DFT results

DFT (PBEsol) gives C2 Ca1 (space group P$\bar{1}$, no. 2) a volume of 15 Å^3/atom. As measured, it has a volume of 16.32 Å³/atom (diffraction).